Simulation summary

PtRu$_3$ (space group R$\bar{3}$m, no. 166); PBEsol; theoretical bandgap energy 0.0 eV
In3GaPSb2As (space group Pmm2), -3% uniaxial strain along [001]; r2SCAN; softest optical mode frequency at q = 0 (negative if unstable) 45.28 1/cm
SnSi$_5$C$_6$ (space group P3m1, no. 156); GFN1-xTB (tight binding); harmonic average of the effective mass of holes over crystal directions 1.193 m_e; Hill shear modulus 123.8 GPa; Hill-averaged Young's modulus 308.0 GPa; second-order elastic constant C$_{11}$ 396.1 GPa; second-order elastic constant C$_{12}$ 127.4 GPa
SnPtS$_4$ (space group P2/m, no. 10); PBE+D3(BJ); atomic volume 20 Å³ per atom
Sr$_2$TiMnO$_6$ (space group P4/mmm, no. 123); PBE (remark: not the ground state); maximum local spin moment 2.554 Bohr magnetons
Nb$_4$TaC$_2$N$_3$ (space group P$\bar{6}$m2, no. 187); rSCAN; density of states within about 0.2 eV of the Fermi energy 0.434 states/eV per atom
In$_4$Te$_2$SeS, nanosheet, uniaxially strained by -1.5% along a shortest lattice vector; PBE; elastic strain energy 1.528 meV/atom; 2D uniaxial stress σ (positive in tension) -0.693 N/m
In$_2$GaAl$_3$N$_6$ (space group Cm, no. 8); PBEsol; theoretical E$_g$ (direct) 1.518 eV
FeGe$_2$ (space group Fmmm, no. 69); PBEsol; unit-cell edge length a 4.873 angstrom; cell length b 8.215 angstrom; length of lattice vector c 8.240 angstrom; crystal density 8.099 g/cm3; mean nearest-neighbor separation 2.486 angstrom [lab value: FeGe2 (tetragonal, I4/mcm): density = 7.7 g/cm³]
La$_2$YAlO$_6$ (space group P4/mmm, no. 123); PBEsol; crystal density 6.154 g/cm3; mean nearest-neighbor separation 2.105 angstrom; unit-cell edge length a 4.097 angstrom; length of lattice vector c 7.872 angstrom; mean distance between the yttrium site and the 6 closest atoms 2.089 angstrom
tetragonal BaNi2As2 (space group I4/mmm), -1% uniaxial strain along [001]; PBE; average transverse strain 0.334 %
purple plague (AuAl$_2$), -0.8% [001] uniaxial strain; PBE+D3(BJ); density of states within about 0.2 eV of the Fermi energy 0.301 states/eV per atom; avg. Fermi velocity v$_F$ 10.90 10⁵ m/s; elastic strain energy 0.237 meV/atom; σ$_{uniaxial}$ (tensile > 0) -0.566 GPa
Cu$_3$Br$_2$I (space group I4/mmm, no. 139); PBEsol (remark: doubtful); density of states within about 0.2 eV of the Fermi energy 0.183 states/eV per atom
Nb2S3Se, sheet; HSE06; theoretical bandgap energy 0.0 eV
YScInN$_3$ (space group Cm, no. 8), +1.5% shear, axes [001] and [010]; PET-OMat-S (machine-learned potential); elastic strain energy 1.006 meV/atom; tangential stress 1.618 GPa
HfTi$_2$VO$_8$ (space group P2, no. 3), -2% [010] uniaxial strain; LDA; maximum local spin moment 0.785 Bohr magnetons; elastic strain energy 2.276 meV/atom; σ$_{uniaxial}$ (tensile > 0) -3.089 GPa
CdZn3Te4 (space group P3m1), -1.2% biaxial strain in the (0001) plane; PBEsol (remark: without LO-TO splitting); highest phonon wavenumber at q = 0 (without LO–TO splitting) 197 1/cm
chalcopyrite CuGaSe$_2$; r2SCAN; theoretical bandgap energy 0.6 eV [lab value: band gap = 1.68 eV (bulk)]
TaCr2MoN4 (space group Pmm2); SevenNet-0 (machine-learned potential) (remark: without LO-TO splitting); highest phonon wavenumber at q = 0 (without LO–TO splitting) 557 1/cm
CuAu-ordered In$_{0.5}$Ga$_{0.5}$P; PBE+D3; harmonic average of the effective mass of holes over crystal directions 0.143 m_e
ordered Sn$_{0.25}$Si$_{0.75}$O$_2$ (space group P3, no. 143); HSE06; theoretical E$_g$ (direct) 5.369 eV
MoSe2, sheet, -1.2% uniaxial strain in its plane, at right angles to a shortest lattice vector; PW91; harmonic average of the effective mass of holes over crystal directions 0.641 m_e
LuCoMnO4 (space group R3m), -4.5% biaxial strain in the (0001) plane; PBE; ε$_{zz}$ (z normal to the (0001) plane) 4.529 %
HfS2, sheet, +4% uniaxial strain along a shortest lattice vector, other dimensions held; PBE; elastic strain energy 13.83 meV/atom; 2D uniaxial stress σ (positive in tension) 2.868 N/m
SrSc$_2$TiO$_6$ (space group R32, no. 155); MACE-MPA-0 (machine-learned potential); atomic volume 13 Å³ per atom
alpha-Zr (space group P6$_3$/mmc, no. 194); RPBE; density of states within about 0.2 eV of the Fermi energy 0.990 states/eV per atom; avg. Fermi velocity v$_F$ 3.395 10⁵ m/s
YNiGa3 (space group Cmmm); PET-OMat-S (machine-learned potential); softest optical mode frequency at q = 0 (negative if unstable) 34.85 1/cm
ScCu2InO4 (space group C2/m); LDA; formation energy per atom -1.9 eV/atom
TaMn$_2$ Laves phase; CHGNet 0.3.0 (machine-learned potential); atomic volume 13 Å³ per atom [lab value: volume = 13.26 Å³/atom (diffraction)]
InSbTe$_4$ (space group Cmmm, no. 65); PBEsol (remark: without LO-TO splitting); highest phonon wavenumber at q = 0 (without LO–TO splitting) 150 1/cm
Zn2Hg2SeSTe2 (space group Pmm2); Stillinger-Weber (force field) (remark: without LO-TO splitting); highest phonon wavenumber at q = 0 (without LO–TO splitting) 415 1/cm
AlTaO$_4$ (space group C2/c, no. 15), (001) in-plane biaxial strain of +0.75%; PBEsol; unit-cell edge length a 6.376 angstrom; cell length b 10.08 angstrom; length of lattice vector c 4.719 angstrom; crystal density 7.918 g/cm3; mean nearest-neighbor separation 1.852 angstrom; shortest Al–neighbor distance in the first coordination shell 1.820 angstrom [lab value: unstrained AlTaO4 (alumotantite, Pbcn): density = 7.47 g/cm³]